| crystal | space group | case | method | remark | maximum zone-center phonon frequency (no LO-TO splitting) [cm⁻¹] | experiment |
|---|---|---|---|---|---|---|
| ordered PbHf0.5Ti0.5O3 | R3m | - | GGA-PBEsol | without LO-TO splitting | 802 | - |
| TaNbRu5Pt | Pmm2 | - | PET-OMat-S (machine-learned potential) | without LO-TO splitting | 198 | - |
| ordered Mg0.5Zn0.5O | R-3m | +1.6% (0001) biaxial strain | MACE-MPA-0 (machine-learned potential) | without LO-TO splitting | 498 | - |
| SiGeO4 | F-43m | - | MACE-MPA-0 (machine-learned potential) | without LO-TO splitting | 1115 | - |
| CsTlF2 | P4/mmm | on the lattice of CsKF2 | GGA-PBEsol | without LO-TO splitting | 201 | - |
| Cd5Hg2SeTe6 | Imm2 | - | Stillinger-Weber (force field) | without LO-TO splitting | 232 | - |
| BiSbTe3 | R3m | - | PET-OMAD-S+D3(BJ) (machine-learned potential) | without LO-TO splitting | 159 | BiSbTe3 (alloy, R-3m): highest zone-centre phonon 155.5 cm⁻¹ (Raman) |
| silver(I) nitrite (AgNO2) | Imm2 | +2.4% [100] uniaxial strain, lateral dimensions fixed | LDA | without LO-TO splitting | 1304 | - |
| half-Heusler SnAuLu | - | - | GGA-PBE | without LO-TO splitting | 135 | - |
| AlScBi2O6 | P4/mmm | - | MACE-MPA-0 (machine-learned potential) | without LO-TO splitting | 700 | - |
| Ca3F2Br4 | I4/mmm | - | PET-MAD-S 1.6 (machine-learned potential) | without LO-TO splitting | 474 | - |
| MoSSe | P-6m2 | +2% (0001) biaxial strain | GFN1-xTB (tight binding) | doubtful: it relaxed to a cell whose proportions differ from the given one's by over 8%; without LO-TO splitting | 377 | MoSSe (Janus 2H-type monolayer, P3m1): highest zone-centre phonon 444 cm⁻¹ (monolayer, 10 K, Raman) |
| TaPd3 | Pm-3m | - | r²SCAN | without LO-TO splitting | 201 | - |
| Ga2Al2PAs3 | P-4m2 | - | GGA-PBEsol | without LO-TO splitting | 418 | - |
| NiPd2WSi2 | P3m1 | - | PET-OMat-S (machine-learned potential) | without LO-TO splitting | 285 | - |
| YAlN2 | C2/m | - | GGA-PBE | without LO-TO splitting | 782 | - |
| Zn3LaC2 | P6/mmm | - | PET-OMat-S (machine-learned potential) | without LO-TO splitting | 294 | - |
| In3GaSb4 | Pmm2 | - | GGA-PBEsol | without LO-TO splitting | 200 | - |
| Sc4YN5 | I4/m | -2% (110) biaxial strain | PET-MAD-S 1.6 (machine-learned potential) | without LO-TO splitting | 584 | - |
| Al3As2Sb | P3m1 | +1% biaxial strain in the (10-10) plane | PET-OMat-S (machine-learned potential) | without LO-TO splitting | 347 | - |
| PdCoFe | Pmm2 | - | SevenNet-l3i5 (machine-learned potential) | doubtful: it relaxed to a cell whose proportions differ from the given one's by over 8%; without LO-TO splitting | 312 | - |
| natisite-type lithium titanosilicate | - | - | GGA-PBEsol | without LO-TO splitting | 987 | - |
| HfTeF2 | P4/mmm | +2% (001) biaxial strain | RPBE | without LO-TO splitting | 288 | - |
| wurtzite aluminium nitride | - | in the GaN lattice | GGA-PBEsol | without LO-TO splitting | 650 | AlN (F-43m): highest zone-centre phonon 646 cm⁻¹ (film, infrared spectroscopic ellipsometry) |
| ScYN2 | P4/mmm | - | PET-OMat-S (machine-learned potential) | without LO-TO splitting | 507 | - |
| WC-type hafnium monosulfide | - | - | GGA-PBEsol | without LO-TO splitting | 324 | - |
| TaTiC2 | Pmmn | [001], [100] shear strain component = +3% | r²SCAN | without LO-TO splitting | 697 | - |
| ordered Sb2S1.5Te1.5 | P2/m | - | MACE-MPA-0+D3(BJ) (machine-learned potential) | without LO-TO splitting | 236 | - |
| Cr3MoO8 | Cmmm | - | SevenNet-0 (machine-learned potential) | without LO-TO splitting | 747 | - |
| WMo7N8 | Cm | - | SevenNet-0 (machine-learned potential) | without LO-TO splitting | 642 | - |
| CoNiTe2 | P-3m1 | at 5 GPa | CHGNet 0.3.0 (machine-learned potential) | without LO-TO splitting | 212 | - |
| WTa | Cmmm | uniaxial [100] strain of +1.5% | EAM (force field) | without LO-TO splitting | 197 | - |